DFT results

When ZrRh2Au [P4/mmm] is calculated with PET-OMat-S (machine-learned potential), the ΔEf is -0.7 eV/atom.
In the lab, unstrained GaAs (F-43m) shows a band gap of 1.42 eV (296 K, photoluminescence peak). We ran r2SCAN0 on gallium(III) arsenide [P42/mnm] (+3.6% biaxial strain in the (001) plane, other dimensions held) and found that its calculated band gap is 1.6 eV.
We ran rev-vdW-DF2 on V4SeS7 [R3m] (remark: doubtful: it includes the strain energy of another functional's geometry) and found that its enthalpy of mixing ΔH_mix from the R-3m end members VSe2 and VS2 is 5.250 meV atom⁻¹.
We ran PET-MAD-S 1.6 (machine-learned potential) on Y4InAl2N7 [R3m] and found that its second-order elastic constant C44 is 95.10 GPa, its ν_VRH is 0.301, its isotropic aggregate VP is 6.981 km/s, its transverse sound velocity vt of the polycrystalline aggregate is 3.722 km/s and its elastic-constant Debye temperature TD is 533.4 K.
We ran vdW-DF-C09 on TaCu3Zn2 [P4/mmm] and found that its calculated band gap is 0.0 eV.
When LiCuInAlTe4 [I-4] (+1% uniaxial strain along [110]) is calculated with GLLB-SC, the calculated Eg^dir is 2.312 eV.
We ran PBEsol on dititanium carbide [Pnnm] (on the lattice of Sc2C) and found that its mean distance to the closest neighbouring atom is 2.228 Å and its ⟨dNN⟩ (Ti site, 3-fold coordination) is 2.276 Å.
We ran PET-OMAD-S (machine-learned potential) on Ta9Sn2Pb [C2/m] and found that its mean atomic volume is 18 Å^3/atom.
When SnPb3SSe2Te [Pmm2] is calculated with PET-OMat-S (machine-learned potential), the Γ-point frequency of the computational cell's topmost phonon branch is 178.9 cm-1.
When La2AgPt5Al4 [Cmmm] is calculated with rSCAN (remark: doubtful: it includes the strain energy of another functional's geometry), the enthalpy of mixing ΔH_mix from the P6/mmm end members LaAg3Al2 and LaPt3Al2 is 10.35 meV atom⁻¹.
We ran r2SCAN+D4 on In5AlP4Sb2 [P3m1] and found that its mean atomic volume is 27 Å^3/atom.
When CsC8 [P6/mmm] is calculated with r2SCAN+rVV10, the density of electronic states g(E) within roughly 0.2 eV on either side of the Fermi level is 0.206 states/eV per atom.
When Li2ScBO4 [I-4] is calculated with HSE06, the calculated band gap is 6.5 eV.
We ran GFN1-xTB (tight binding) on SnGe5 [Imm2] and found that its mean atomic volume is 25 Å^3/atom.
We ran HSEsol on 3R-niobium disulphide (+0.5% biaxial strain in the (0001) plane) and found that its density of electronic states g(E) within roughly 0.2 eV on either side of the Fermi level is 0.753 states/eV per atom and its average Fermi velocity is 2.732 10⁵ m/s.
When CoNi5Mg2C2 [I4/mmm] is calculated with r2SCAN (remark: doubtful), the ΔEf is -0.1 eV/atom.
When BaRh2Ge2 [I4/mmm] is calculated with r2SCAN, the mean atomic volume is 22 Å^3/atom.
When NaScSTe [Cc] is calculated with PBEsol (remark: doubtful: it relaxed to a cell whose proportions differ from the given one's by over 8%), the reciprocal of the direction-averaged inverse hole effective mass is 0.550 m_e, the arithmetic mean of the Voigt and Reuss shear moduli is 18.92 GPa, the modulus of elasticity (Hill average) is 46.97 GPa, the ν_VRH is 0.241 and the isotropic aggregate VP is 3.822 km/s.
In experiments on unstrained NbSe2 (R3m), the volume is 21.62 Å³/atom (diffraction). When 3R-niobium diselenide (-1% uniaxial strain along [11-20]) is calculated with LDA, the mean atomic volume is 20 Å^3/atom.
We ran mBEEF on RbNa2H3 [Immm] and found that its mean atomic volume is 19 Å^3/atom.
When GeCu [P63/mmc] is calculated with r2SCAN, the phonon resistivity ρph perpendicular to c at T = 300 K is 9.019 μΩ·cm, the phonon-limited electrical resistivity ρc at 300 K is 11.31 μΩ·cm, the electron-phonon coupling constant λ is 0.596 and the electron mean free path (EMFP) at 300 K is 8.432 nm.
Experimentally, AuBr3 (P21/c) has a volume of 30.66 Å³/atom (diffraction). When gold tribromide [R-3m] is calculated with PET-OMAD-S (machine-learned potential), the mean atomic volume is 29 Å^3/atom.
We ran PBEsol on As2GeO5 [Cmc21] and found that its ε(0) is 11.
We ran LDA on SrRu2P2 [I4/mmm] and found that its density of electronic states g(E) within roughly 0.4 eV on either side of the Fermi level is 0.340 states/eV per atom.